Calculated properties

[HSE06] Cd3SSe2 [P31m, No. 157], phosphorus substituting for selenium (site 2 of 2), 1 of 12 replaced: calculated widest band gap in the vicinity of the Fermi level = 1.648 eV, calculated energy gap between occupied and unoccupied states = 0.000 eV
[evGW@r2SCAN] Hf3PtSe8 [C2/m, No. 12] (remark: doubtful: the step to a band edge, which was taken from another method's bands, may not hold here): calculated widest band gap in the vicinity of the Fermi level = 0.829 eV, calculated energy gap between occupied and unoccupied states = 0.829 eV
[rMS-RPBEl] ordered CdSe0.25Te0.75 [Pm, No. 6]: calculated widest band gap in the vicinity of the Fermi level = 0.637 eV, calculated energy gap between occupied and unoccupied states = 0.637 eV
[r2SCAN] CdHg3Zn2S6 [P3m1]: calculated widest band gap in the vicinity of the Fermi level = 0.607 eV, calculated energy gap between occupied and unoccupied states = 0.607 eV
[HSE06] K2LiAs [Cmcm, No. 63], neutral arsenic-on-lithium antisite defect, 32 atoms per supercell: calculated widest band gap in the vicinity of the Fermi level = 0.902 eV, calculated energy gap between occupied and unoccupied states = 0.902 eV
[GW (G0W0@r2SCAN)] ordered Mg0.5Zn0.5O [I-42d, No. 122], at a (001) biaxial strain of +0.75%: calculated widest band gap in the vicinity of the Fermi level = 4.074 eV, calculated energy gap between occupied and unoccupied states = 4.074 eV [measured: Mg0.5Zn0.5O (alloy): band gap = 4.5 eV (film, metastable solid solution)]
[r2SCAN+D3(BJ)] HgO [P3221], Al substituting for Hg, 1 in 12: calculated widest band gap in the vicinity of the Fermi level = 0.849 eV, calculated energy gap between occupied and unoccupied states = 0.000 eV [measured: undoped HgO (Pnma): band gap = 2.19 eV (powder, photoconductivity)]
[r2SCAN] ordered In0.5Ga1.5Se2Te [Cm, No. 8], sulfur substituting for tellurium (next to 3 Ga), 16.7% S substitution: calculated widest band gap in the vicinity of the Fermi level = 0.987 eV, calculated energy gap between occupied and unoccupied states = 0.987 eV
[GW (G0W0@r2SCAN)] SnGe3SeTe3 [Pm]: calculated widest band gap in the vicinity of the Fermi level = 0.477 eV, calculated energy gap between occupied and unoccupied states = 0.477 eV
[r2SCANh] ScMoO4F [C2/m, No. 12], neutral vacant scandium site, 28 atoms per supercell: calculated widest band gap in the vicinity of the Fermi level = 2.527 eV, calculated energy gap between occupied and unoccupied states = 1.759 eV, total spin magnetic moment of the cell = 3 Bohr magnetons, maximum atom-resolved spin moment = 0.744 Bohr magnetons
[vdW-DF3-opt2] BaInSnH [P3m1, No. 156]: calculated widest band gap in the vicinity of the Fermi level = 0.285 eV, calculated energy gap between occupied and unoccupied states = 0.285 eV
[GW (G0W0@r2SCAN)] Ag2MnSnS4 [I-4, No. 82], germanium substituting for tin, 1 of 4 replaced: calculated widest band gap in the vicinity of the Fermi level = 1.522 eV, calculated energy gap between occupied and unoccupied states = 1.522 eV [measured: undoped Ag2MnSnS4 (monoclinic): band gap = 2.0 eV]
[LDA] alpha-K2Bi8Se13, arsenic substituting for bismuth (site 2 of 4), 1 of 16 replaced: calculated widest band gap in the vicinity of the Fermi level = 0.740 eV, calculated energy gap between occupied and unoccupied states = 0.740 eV [measured: undoped K2Bi8Se13 (β, P21/m): band gap = 0.59 eV (298 K)]
[r2SCAN] BaMnF4 [Cmc2_1, No. 36], nickel substituting for manganese, 1 of 4 replaced (remark: not the ground state): calculated widest band gap in the vicinity of the Fermi level = 1.892 eV, calculated energy gap between occupied and unoccupied states = 1.892 eV
[HISS] Fe2P2O7 [C2/m], Ge substituting for P, 1 in 6 (remark: doubtful: the cells may differ in a second way, such as a distortion that only some of them made, so their differences needn't come from the stated change): calculated widest band gap in the vicinity of the Fermi level = 2.834 eV, calculated energy gap between occupied and unoccupied states = 0.399 eV
[HSE06] Ge6SSeTe4 [P1, No. 1], arsenic substituting for selenium, 1 of 4 replaced: calculated widest band gap in the vicinity of the Fermi level = 0.460 eV, calculated energy gap between occupied and unoccupied states = 0.000 eV
[LDA] VCl3 [P-31m, No. 162], neutral copper interstitial, 24 atoms per supercell: calculated widest band gap in the vicinity of the Fermi level = 0.760 eV, calculated energy gap between occupied and unoccupied states = 0.000 eV [measured: VCl3 (R-3): band gap = 2.08 eV (film, 1 layer, 4.3 K, scanning tunnelling spectroscopy)]
[r2SCAN50] Cs2NiP2S6 [P2_1/c, No. 14]: calculated widest band gap in the vicinity of the Fermi level = 6.706 eV, calculated energy gap between occupied and unoccupied states = 6.706 eV, maximum atom-resolved spin moment = 1.778 Bohr magnetons
[HSE12] Mg2SiO4 [Cmc2_1, No. 36]: calculated widest band gap in the vicinity of the Fermi level = 7.465 eV, calculated energy gap between occupied and unoccupied states = 7.465 eV [measured: Mg2SiO4 (forsterite, olivine, Pnma): band gap = 8.8 eV (approximate)]
[TPSSh] AgRhF4 [C2/c, No. 15]: calculated widest band gap in the vicinity of the Fermi level = 2.414 eV, calculated energy gap between occupied and unoccupied states = 2.414 eV
[r2SCAN+rVV10] Mg6PSe5 [R3m, No. 160], well-separated dopants: calculated widest band gap in the vicinity of the Fermi level = 2.665 eV, calculated energy gap between occupied and unoccupied states = 0.000 eV
[MVS] Cd3SnTe4 [I-42m, No. 121], neutral vacant tin site, 32 atoms per supercell (remark: doubtful: the moment doesn't fit the electron count, so bands are partly filled on this k-mesh): calculated widest band gap in the vicinity of the Fermi level = 0.977 eV, calculated energy gap between occupied and unoccupied states = 0.000 eV
[HSE06] Al6Ge5 [R-3c]: calculated widest band gap in the vicinity of the Fermi level = 0.834 eV, calculated energy gap between occupied and unoccupied states = 0.834 eV
[PBEsol] In5GaP6 [P1, No. 1], sulfur substituting for phosphorus (site 2 of 3), 1 of 18 replaced: calculated widest band gap in the vicinity of the Fermi level = 0.557 eV, calculated energy gap between occupied and unoccupied states = 0.000 eV
[HSE06] Rb2Ag2ZrSe2Te2 [C2, No. 5], cesium substituting for rubidium, 1 of 8 replaced: calculated widest band gap in the vicinity of the Fermi level = 2.459 eV, calculated energy gap between occupied and unoccupied states = 2.459 eV
[r2SCAN] K2VCl3F [Immm, No. 71], selenium substituting for chlorine (next to 1 V), 1 of 15 replaced (remark: not the ground state; doubtful): calculated widest band gap in the vicinity of the Fermi level = 1.000 eV
[DD-RSH-CAM] Mg3CdSe4 [P-43m]: calculated widest band gap in the vicinity of the Fermi level = 3.681 eV, calculated energy gap between occupied and unoccupied states = 3.681 eV
[HSE06] KMgAgSe2 [C2/m], Zn substituting for Mg, 1 in 6: calculated widest band gap in the vicinity of the Fermi level = 2.589 eV, calculated energy gap between occupied and unoccupied states = 2.589 eV
[HSEsol] Hf3Zr2Se10, neutral Se vacancy (site 3 of 5) in a sheet, 30-atom cell (remark: doubtful: differences from other cells or methods may come from unequal k-meshes, smearings or other settings): calculated widest band gap in the vicinity of the Fermi level = 1.245 eV
[DD-RSH-CAM] GeSi5 [P-6m2], neutral Si vacancy (site 5 of 5), 48-atom cell (remark: doubtful: the cell, or its vacuum, may be too small for this result): calculated widest band gap in the vicinity of the Fermi level = 0.673 eV, calculated energy gap between occupied and unoccupied states = 0.673 eV
[r2SCAN] Mg2HgZn3Te6 [P3m1, No. 156]: calculated widest band gap in the vicinity of the Fermi level = 0.970 eV, calculated energy gap between occupied and unoccupied states = 0.970 eV
[r2SCAN+rVV10] Sb2S3 [P-1, No. 2], bromine substituting for sulfur (site 1 of 6), 1 of 24 replaced: calculated widest band gap in the vicinity of the Fermi level = 1.181 eV, calculated energy gap between occupied and unoccupied states = 0.000 eV [measured: undoped Sb2S3 (orthorhombic, Pnma): band gap = 1.7 eV (300 K)]